GFN1-xTB (tight binding) run on Ti3C in R-3c finished: volume per atom = 14.1 Å³ per atom
BLYP run on BaCuSi in P6_3/mmc finished: volume per atom = 27.1 Å³ per atom
PBEsol run on LiCaCoH6 in F-43m, +1% biaxial strain in the (110) plane finished: volume per atom = 8.4 Å³ per atom
mBEEF run on CaMnRhP2 in I-4m2 finished: volume per atom = 15.7 Å³ per atom
TM run on TaBiO5 in C2/c finished: volume per atom = 16.6 Å³ per atom
LDA run on black P in Cmce finished: volume per atom = 17.5 Å³ per atom [experiment: volume = 19.03 Å³/atom (293 K, diffraction)]
PET-OMAD-S (machine-learned potential) run on WB2 in R-3m finished: volume per atom = 9.4 Å³ per atom [experiment: WB2 (P6/mmm): volume = 8.03 Å³/atom (diffraction)]
PBEsol run on TiWSi4 in F222 finished: volume per atom = 13.5 Å³ per atom
PBEsol run on MgIn2S4 in I-42m finished: volume per atom = 24.7 Å³ per atom [experiment: MgIn2S4 (Fd-3m): volume = 21.80 Å³/atom (diffraction)]
PBEsol run on LaPbSbO6 in P312, at 10 GPa finished: volume per atom = 13.8 Å³ per atom
HSE06 run on MgYAlSn2 in P3m1 finished: volume per atom = 26.1 Å³ per atom
LDA run on CaGa2Se4 in P-42m finished: volume per atom = 27.4 Å³ per atom [experiment: CaGa2Se4 (Fddd): volume = 25.00 Å³/atom (diffraction)]
r2SCAN+rVV10 run on SrAg2PbCl6 in R-3, +0.75% uniaxial strain along [1-100] finished: volume per atom = 28.4 Å³ per atom
vdW-DF-cx run on BN in P-6m2, +1% uniaxial strain along [0001] finished: volume per atom = 8.7 Å³ per atom [experiment: unstrained BN (F-43m): volume = 5.91 Å³/atom (diffraction)]
PBEsol run on TlInSeCl6 in I-4, -1.6% uniaxial strain along [001] finished: volume per atom = 25.6 Å³ per atom
PBEsol run on HgTe in P4_2/mnm, +1% biaxial strain in the (001) plane finished: volume per atom = 36.9 Å³ per atom [experiment: unstrained HgTe (F-43m): volume = 33.85 Å³/atom (diffraction)]
r²SCAN run on Ba3Ca in Pm-3m finished: volume per atom = 60.8 Å³ per atom
vdW-DF2 run on YSn2N3 in P-3m1 finished: volume per atom = 15.9 Å³ per atom
PBEsol run on BaAs2Bi in C2/m finished: volume per atom = 30.0 Å³ per atom
PBEsol run on YSeF in Pnma finished: volume per atom = 21.4 Å³ per atom [experiment: volume = 21.28 Å³/atom (diffraction)]
HSE06 run on ordered In0.4Ga0.4Al0.2As0.4Sb0.6 in Cm finished: volume per atom = 28.6 Å³ per atom
HSE06 run on CsFeF6 in R-3m finished: volume per atom = 18.4 Å³ per atom
r²SCAN run on KBaSeI in P4/mmm finished: volume per atom = 39.6 Å³ per atom
HSE06 run on TiCoAl in I4mm, -0.5% uniaxial strain along [001] finished: volume per atom = 13.2 Å³ per atom